First-principles data

| compound | space group | system | method | remark | result | measured |
|---|---|---|---|---|---|---|
| MnPS3 | No. 12 | +1.5% axial strain in the [010] direction | DFT-LDA | - | net spin moment 0.0 μ_B/atom | - |
| Cu2GaAl3 | No. 47 | - | DFT (PBE) | - | DOS within ~0.2 eV of E_F 0.334 states/eV per atom | - |
| Mg3Al2N4 | No. 15 | +2.4% axial strain in the [100] direction | revTPSS | - | electron effective mass 0.26 m₀ | - |
| Nb2NO | R-3m | - | DFT (PBE) | - | ρ 7.873 g/cm³; mean distance to the closest neighbouring atom 2.202 Å; cell length a 3.262 Å; c 14.82 Å; mean distance between the nitrogen site and the 6 closest atoms 2.145 Å | - |
| WS3 | P21/c | - | r2SCAN meta-GGA | - | calculated lowest direct band-gap energy E_dir 1.093 eV | - |
| InAgO | No. 123 | - | RPBE | - | volume per atom 19 Å3/atom | - |
| B1 ScN | - | - | r2SCAN+rVV10 | - | ν (Hill average) 0.186; longitudinal sound velocity v_l (polycrystalline) 10.17 km/s; speed of sound (shear waves, polycrystal) 6.315 km/s; Θ_D (elastic) 923.4 K | Debye temperature = 721 K |
| In2TeSe | No. 160 | - | optB88-vdW | - | wavenumber of the lowest-lying optical phonon at the Brillouin zone centre (negative if imaginary) 34.76 cm⁻¹ | - |
| Hf2CN | No. 74 | - | DFT (PBEsol) | - | volume per atom 12 Å3/atom | - |
| GaAl | No. 65 | - | optB86b-vdW | doubtful: the k-mesh, or the interpolation on it, may be too coarse | DOS within ~0.2 eV of E_F 0.414 states/eV per atom; average Fermi velocity 14.39 10⁵ m/s | - |
| SnCl4 | No. 13 | - | vdW-DF-cx | - | electron effective mass 0.77 m₀ | - |
| Si3Sn | No. 115 | +1.6% (001) biaxial strain | DFT (PBE) | without LO-TO splitting | highest optical phonon frequency at Γ 429 cm⁻¹ | - |
| W4S7Se | No. 6 | -1% axial strain in the [010] direction | PBE+D3(BJ) | - | volume per atom 18 Å3/atom | - |
| K2Ca2AsSb | No. 99 | - | DFT-LDA | - | calculated lowest direct band-gap energy E_dir 1.632 eV | - |
| T2-phase NaNbO3 | - | +2% (110) biaxial strain, out-of-plane dimension fixed | DFT (PBEsol) | doubtful | electron effective mass 0.39 m₀ | - |
| Mo2Se3Te | No. 44 | -0.75% (010) biaxial strain | PBE+D3(BJ) | - | volume per atom 21 Å3/atom | - |
| NbO2 | No. 62 | with the lattice vectors of VO2 | PBE+U | - | DOS within ~0.4 eV of E_F 0.284 states/eV per atom | - |
| CdB2CSi | No. 46 | under 9 GPa | DFT (PBEsol) | - | volume per atom 12 Å3/atom | - |
| Dion–Jacobson layered perovskite CsLaNb2O7 | - | - | r2SCAN meta-GGA | - | cell length a 3.900 Å; c 11.36 Å; ρ 5.474 g/cm³; mean distance to the closest neighbouring atom 2.113 Å | a = 3.908, c = 11.16 Å (296 K, diffraction) |
| K2AuGaCl6 | No. 225 | - | SevenNet-0 (machine-learned potential) | - | volume per atom 27 Å3/atom | - |
| NiCo2Ge | No. 225 | - | DFT (PBEsol) | without LO-TO splitting | highest optical phonon frequency at Γ 270 cm⁻¹ | - |
| rock-salt InN | Fm-3m | - | WC | - | electronic DOS g(E_F) 0.014 states/eV per atom | - |
| La2CoSiO6 | No. 123 | with the lattice vectors of La2CoTiO6 | vdW-DF | - | DOS within ~0.2 eV of E_F 0.291 states/eV per atom; spin polarization P close to the Fermi level -66.41 % | - |
| Zr3HfO8 | No. 115 | -2% (001) biaxial strain | PET-OMat-S (machine-learned potential) | - | total energy per atom referenced to zero strain 15.98 meV/atom; mean in-plane stress σ_∥ (positive = tensile) -11.41 GPa | - |
| NiFe | No. 187 | - | DFT (PBEsol) | - | DOS within ~0.2 eV of E_F 0.929 states/eV per atom; average Fermi velocity 3.162 10⁵ m/s; spin polarization P close to the Fermi level -44.27 %; maximum atom-resolved spin moment 2.376 Bohr magnetons | Fe0.5Ni0.5 (alloy, Fm-3m): ordered moment = 2.6 μB (for Fe, neutron diffraction and magnetometry) |
| TiSi | No. 65 | - | DFT-LDA | - | DOS within ~0.2 eV of E_F 0.544 states/eV per atom; average Fermi velocity 4.542 10⁵ m/s | - |
| cubic CsCdCl3 | - | +3% (001) biaxial strain | BLYP | - | volume per atom 34 Å3/atom | unstrained CsCdCl3 (Pm-3m): volume = 28.12 Å³/atom (diffraction) |
| Ga4Al4N7Sb | No. 8 | - | PET-OMat-S (machine-learned potential) | - | volume per atom 13 Å3/atom | - |
| Pb2BiTaO6 | Amm2 | -2.25% biaxial strain in the (001) plane, other dimensions held | DFT (PBEsol) | - | mean distance to the closest neighbouring atom 2.055 Å; shortest Ta nearest-neighbour distance 1.853 Å; distance from Ta to its farthest first-shell neighbor 1.892 Å | - |
| Mn3FeCr8O16 | Cm | - | r2SCAN meta-GGA | - | maximum atom-resolved spin moment 4.450 Bohr magnetons | - |
| GeF2 | No. 19 | uniaxial strain ∥ [001]: +4.5%, transverse dimensions constant | DFT (PBE) | - | calculated lowest direct band-gap energy E_dir 4.394 eV | - |
| ZrSnS4 | - | nanosheet, uniaxial strain ε_yy = +2.4%, y in-plane and ⊥ shortest lattice vector | PET-MAD-S 1.6 (machine-learned potential) | - | total energy per atom referenced to zero strain 4.358 meV/atom; in-plane uniaxial stress (+ tensile, − compressive) 1.430 N/m | - |